* TiPdCu in I4mm, on the lattice of HfPdCu: PBEsol electronic density of states near the Fermi level (within about 0.2 eV) 0.649 states/eV per atom, average v_F 2.780 10⁵ m/s, orientationally averaged unscreened plasma frequency 3.418 eV, ab-plane unscreened plasma frequency 3.538 eV, intraband plasma energy for polarisation parallel to the c axis 3.167 eV, product of resistivity and electron mean free path, averaged over directions 15.26 10⁻¹⁶ Ω m²
* Hf4AsGaN2 in P-6m2: r2SCAN electronic density of states near the Fermi level (within about 0.2 eV) 0.305 states/eV per atom
* NaTl-type lithium aluminide, biaxial ε_∥ = +2.25%, (110) plane: rev-vdW-DF2 electronic density of states near the Fermi level (within about 0.2 eV) 0.187 states/eV per atom, average v_F 5.637 10⁵ m/s, energy relative to the unstrained structure 5.686 meV atom⁻¹, mean in-plane stress (negative in compression) 2.463 GPa
* Hf4Al3 in P6/mmm: PBEsol electronic density of states near the Fermi level (within about 0.2 eV) 0.425 states/eV per atom
* Sr2Ru4Ge2AsP in Amm2, biaxial ε_∥ = +2%, (100) plane: r2SCAN (remark: doubtful) electronic density of states near the Fermi level (within about 0.2 eV) 0.433 states/eV per atom
* gamma′-Ni3Al in Pm-3m, -1% uniaxial strain along [001]: revTPSS electronic density of states near the Fermi level (within about 0.2 eV) 0.716 states/eV per atom, average v_F 2.706 10⁵ m/s, spin polarization ratio near the Fermi energy -55.55 %, largest on-site spin moment 0.295 Bohr magnetons; vs measured: unstrained Ni3Al (cubic Cu3Au type (L1_2), Pm-3m): ordered moment 0.075 μB (for Ni, magnetisation)
* Ti3Sn in Pm-3m: vdW-DF-cx electronic density of states near the Fermi level (within about 0.2 eV) 1.471 states/eV per atom
* Sn2SSeTe2 in P3m1: HSE06+D3(BJ) electronic density of states near the Fermi level (within about 0.2 eV) 0.119 states/eV per atom, Hill shear modulus 22.22 GPa, E_VRH 56.44 GPa, stiffness matrix element C11 98.11 GPa, stiffness matrix element C12 38.61 GPa, stiffness matrix element C13 22.65 GPa
* TaW3Mo2 in Cmm2: r2SCAN electronic density of states near the Fermi level (within about 0.2 eV) 0.421 states/eV per atom, orientationally averaged unscreened plasma frequency 6.628 eV, product of resistivity and electron mean free path, averaged over directions 9.531 10⁻¹⁶ Ω m²
* LaPd2Sn in R-3m: rSCAN electronic density of states near the Fermi level (within about 0.2 eV) 0.672 states/eV per atom, average v_F 5.022 10⁵ m/s
* MgYAu2Cd2 in P-3m1: LDA+SOC electronic density of states near the Fermi level (within about 0.2 eV) 0.482 states/eV per atom
* MgCuPtAl in F-43m: OFR2 electronic density of states near the Fermi level (within about 0.2 eV) 0.288 states/eV per atom, average v_F 10.73 10⁵ m/s
* Hg2Al in Cmmm: optB86b-vdW electronic density of states near the Fermi level (within about 0.2 eV) 0.408 states/eV per atom
* Pt6AuAs in Fm-3m, keeping the Pt6AuSb lattice: AM05+SOC electronic density of states near the Fermi level (within about 0.2 eV) 0.945 states/eV per atom
* LaLiZn2Al in Imm2, keeping the LaPdZn2Al lattice: AM05 electronic density of states near the Fermi level (within about 0.2 eV) 0.880 states/eV per atom
* Sc2FeAuC in P4/mmm, pressure: 4 GPa: r2SCAN electronic density of states near the Fermi level (within about 0.2 eV) 0.593 states/eV per atom
* Li2CdF6 in Fm-3m: LDA (remark: doubtful: a missing or small moment may come from starting with too little spin, or none) electronic density of states near the Fermi level (within about 0.2 eV) 0.670 states/eV per atom
* HgCu4 in I4/m, +2% [110] uniaxial strain, lateral dimensions fixed: SG4 electronic density of states near the Fermi level (within about 0.2 eV) 0.289 states/eV per atom, energy relative to the unstrained structure 2.406 meV atom⁻¹, uniaxial stress (+ tensile, − compressive) 3.394 GPa
* VCr in Pm-3m, keeping the VMo lattice: rSCAN (remark: doubtful: the cells may be in different spin or electronic states, so their differences needn't come from the stated change) electronic density of states near the Fermi level (within about 0.2 eV) 1.282 states/eV per atom, average v_F 3.195 10⁵ m/s
* MgNiP in I4/mmm: r2SCAN+rVV10 electronic density of states near the Fermi level (within about 0.2 eV) 0.232 states/eV per atom
* MgTaCu2 in P4/mmm, keeping the MgTaRu2 lattice: PBEsol electronic density of states near the Fermi level (within about 0.2 eV) 0.550 states/eV per atom, average v_F 4.564 10⁵ m/s
* CaZn2 in Fd-3m: PBEsol electronic density of states near the Fermi level (within about 0.2 eV) 0.530 states/eV per atom, orientationally averaged unscreened plasma frequency 5.866 eV, product of resistivity and electron mean free path, averaged over directions 10.65 10⁻¹⁶ Ω m²
* InSn in P4/mmm, uniaxial strain ε = -2% along [100]: optPBE-vdW electronic density of states near the Fermi level (within about 0.2 eV) 0.528 states/eV per atom, average v_F 10.57 10⁵ m/s
* Mg2PtAg in P4/mmm: optB88-vdW electronic density of states near the Fermi level (within about 0.2 eV) 0.362 states/eV per atom, average v_F 7.807 10⁵ m/s
* TaNbN in P4/nmm: LDA electronic density of states near the Fermi level (within about 0.2 eV) 0.576 states/eV per atom
* ZnZr in P4/nmm: PBEsol+SOC electronic density of states near the Fermi level (within about 0.2 eV) 0.723 states/eV per atom, average v_F 3.646 10⁵ m/s
* KIn2Cu3P2 in R-3m, on the lattice of KNa2Cu3P2: r2SCAN+rVV10 electronic density of states near the Fermi level (within about 0.2 eV) 0.403 states/eV per atom
* ScPtPd2 in P4/mmm, pressure: 10 GPa: PBEsol electronic density of states near the Fermi level (within about 0.2 eV) 0.729 states/eV per atom, average v_F 3.684 10⁵ m/s
* TaN (tantalum(III) nitride) in P-62m: r2SCAN electronic density of states near the Fermi level (within about 0.2 eV) 0.085 states/eV per atom
* CaAuSi in P-6m2, keeping the SrAuSi lattice: HSE06 electronic density of states near the Fermi level (within about 0.2 eV) 0.378 states/eV per atom, average v_F 8.050 10⁵ m/s
* Mg3Hf4Zr2 in P-1, at 1 GPa: PBEsol electronic density of states near the Fermi level (within about 0.2 eV) 0.596 states/eV per atom
* Mg2PtZn in P6_3/mmc: PBEsol electronic density of states near the Fermi level (within about 0.2 eV) 0.440 states/eV per atom, Hill shear modulus 31.85 GPa, E_VRH 85.59 GPa, stiffness matrix element C11 156.2 GPa, stiffness matrix element C12 94.27 GPa, stiffness matrix element C13 48.18 GPa